DFT results

| Formula | Space group | Case | Theory | Remark | Result | measured |
|---|---|---|---|---|---|---|
| InGaSe2 | P-3m1 | sheet, 4 layers | PBE+D3(BJ) | - | CBM effective mass 0.13 m_0 | - |
| ordered Ga0.5In0.5N | R-3m, rhombohedral | (10-10)-oriented surface, 5.4 Å film | PBE | - | vacuum work function 4.36 eV | - |
| ordered Sc0.5In0.5N | P3m1, trigonal | - | PBEsol | - | CBM effective mass 0.19 m_0 | - |
| LaFe2Ge2 | I4/mmm, tetragonal | - | PBE | - | ΔH_f -0.44 eV/atom | - |
| InGaO3 | R-3, rhombohedral | - | PBE | - | ΔH_f -1.65 eV/atom | - |
| TiGeO4 | Cmmm, orthorhombic | (100)-oriented surface, 9.6 Å film | PBE | - | calculated minimum direct band gap 1.142 eV | - |
| CaCr2O4 | I41/amd | - | PBEsol | - | largest atomic spin magnetic moment 2.842 μB | CaCr2O4 (Pnma): ordered moment = 2.88 μB (for Cr, 1.5 K, neutron powder diffraction) |
| zinc-blende GaN | F-43m | (110) surface, 6.4 Å film | LDA | - | E_vac − E_CBM 4.31 eV | GaN (P63mc): electron affinity = 4.1 eV |
| hcp palladium | P63/mmc, hexagonal | (0001)-oriented surface, 18.5 Å film | PET-OMAD-S (machine-learned potential) | - | surface energy σ 1.45 J m-2 | Pd (fcc, Fm-3m): mean surface energy = 2.1 J/m² |
| ordered Sn0.5Ge0.5Se | Pmc21, orthorhombic | freestanding sheet, 3 layers | LDA (VWN) | - | calculated E_g 0.44 eV | - |
| Nb3WTe6S2 | - | freestanding sheet | PBEsol | - | density of electronic states g(E) within roughly 0.4 eV on either side of the Fermi level 0.666 states/eV per atom; mixing enthalpy ΔH_mix with respect to W2Te3S and Nb2Te3S in the same 2D structure -1.247 meV/atom | - |
| Hg3Mg3SeS5 | P31m, trigonal | - | PBEsol | - | ρ_calc 5.152 g/cc; average nearest-neighbor distance 2.493 angstrom; cell length a 7.149 angstrom; c 6.656 angstrom; average distance between S and its 4 nearest neighbours 2.500 angstrom; average distance between Se and its 4 nearest neighbours 2.624 angstrom | - |
| PtFe | - | (110) film, about 8 Å thick, with Co for the outermost Fe | PBEsol | - | magnetic moment 1.42 μB/atom | - |
| CuPt-type In0.5Ga0.5As | - | (11-20)-oriented surface, 8.3 Å film | PBE | - | E_vac − E_CBM 3.74 eV | - |
| Zr2N | P42/mnm, tetragonal | (001)-oriented surface, 8.2 Å film | LDA | - | density of electronic states g(E) within roughly 0.2 eV on either side of the Fermi level 0.837 states/eV per atom | - |
| ScCoSi | Pnma, orthorhombic | (010)-oriented surface, 6.0 Å film | r²SCAN | - | vacuum work function 4.07 eV | - |
| Si3Ge2Sn | P3m1, trigonal | (11-20)-oriented surface, 8.1 Å film, hydrogen-capped | r²SCAN | - | E_vac − E_CBM 3.29 eV | - |
| ScCdInO4 | R3m | neutral Cd vacancy, 28-atom cell | PBEsol | - | total spin magnetic moment of the cell 1.999 μB; largest atomic spin magnetic moment 0.377 μB | - |
| Ge2BiSb3Se8 | Cm | - | optB88-vdW | doubtful: the gap is so narrow that the bands may be inverted | CBM effective mass 0.11 m_0 | - |
| Bi4O4TeSe | Cmmm | - | SevenNet-0 (machine-learned potential) | - | isotropic aggregate V_S 1.785 km s⁻¹; Debye temperature from elastic constants 219.5 K | - |
| ordered Al0.125In0.125Ga0.75Sb | F-43m, cubic | - | PBE | - | ΔH_f -0.16 eV/atom | - |
| Ti6CN5 | C2/m, monoclinic | - | PBE | - | cell length a 9.537 angstrom; b-axis lattice constant 4.258 angstrom; c 6.034 angstrom; ρ_calc 5.276 g/cc; average nearest-neighbor distance 2.119 angstrom; angle between the a and c axes of the conventional cell 108.4 ° | - |
| Hf3ZrN4 | Pmmm | - | MACE-MPA-0 (machine-learned potential) | - | G_VRH 127.7 GPa; aggregate Young's modulus Y (VRH) 331.1 GPa; polycrystalline Poisson's ratio ν (Hill average) 0.297 | - |
| AuScO2 | P63/mmc, hexagonal | (10-10)-oriented surface, 13.9 Å film | LDA | - | E_vac − E_CBM 3.59 eV | - |
| thortveitite (scandium pyrosilicate) | C2/m, monoclinic | (110)-oriented surface, 15.2 Å film | PET-OMAD-S (machine-learned potential) | - | surface energy σ 0.95 J m-2 | - |
| manganese(II) pyrovanadate | C2/m, monoclinic | - | LDA | - | K_0 142 GPa | - |
| gamma-copper monoiodide | - | - | WC | - | mean atomic volume 26.3 Å3/atom | volume = 27.74 Å³/atom (diffraction) |
| Ti5Ge3 | P63/mcm, hexagonal | - | WC | - | density of electronic states g(E) within roughly 0.4 eV on either side of the Fermi level 0.722 states/eV per atom | - |
| ordered Hf0.5Ti0.25Zr0.25Se1.75Te0.25 | - | freestanding sheet | PBEsol | - | vacuum work function 5.16 eV | - |
| rhombohedral moly disulfide | - | under -1% of biaxial strain in the (0001) plane | rev-vdW-DF2 | - | cell length a 3.120 angstrom; c 18.56 angstrom | unstrained MoS2 (3R-MoS2 type, R3m): a = 3.166 Å |
| Te8Se | C2 | (100) surface, 11.1 Å film | PBEsol | - | average nearest-neighbor distance 2.778 angstrom; film thickness (nucleus to nucleus) 9.404 angstrom; shortest interatomic distance d_min 2.588 angstrom | - |
| Nb3VC2 | P3m1, trigonal | - | PBE | - | mean atomic volume 13.4 Å3/atom | - |